We ran r2SCAN+rVV10 on Ho₆WO₁₂ (holmium tungsten oxide) in R3̄, #148 and found that its E_f is -3.73 eV per atom.
We ran HSE06 hybrid DFT on NbV₃O₈ (niobium vanadium oxide) in Cm, #8 and found that its E_f is -2.68 eV per atom.
When SnVO₄ (tin vanadium oxide) in Cmmm, #65 is calculated with HSE06 hybrid DFT, the E_f is -2.10 eV per atom.
When Mg₂V₄O₉ (magnesium vanadium oxide) in C2/c, #15 is calculated with r2SCAN meta-GGA, the E_f is -2.74 eV per atom.
We ran optB86b-vdW on pilsenite (Bi₄Te₃) and found that its E_f is -0.17 eV per atom.
We ran r2SCAN+rVV10 on TlSn₄Se₈ (thallium tin selenide) in R3̄m, #166 and found that its E_f is -0.42 eV per atom.
In experiments on Ni3TeO6 (R3), the formation enthalpy is -1265 kJ/mol, or -1.311 eV/atom (powder, 298 K, transpiration vapour pressure). We ran r2SCAN+U on Ni3TeO6 in R3 and found that its E_f is -1.26 eV per atom.
When CaMgPd intermetallic in Pnma, #62 is calculated with r2SCAN meta-GGA, the E_f is -0.60 eV per atom.
When AlZnSbTe in R3m, #160 is calculated with r2SCAN meta-GGA, the E_f is -0.41 eV per atom.
We ran r2SCAN+rVV10 on SrPtIn intermetallic in Pnma, #62 and found that its E_f is -0.87 eV per atom.
When Y₂CS in R3̄m, #166 is calculated with r2SCAN+rVV10, the E_f is -1.57 eV per atom.
We ran r2SCAN meta-GGA on Zr₄TcZn₃ intermetallic in P4/mmm, #123 and found that its E_f is -0.38 eV per atom.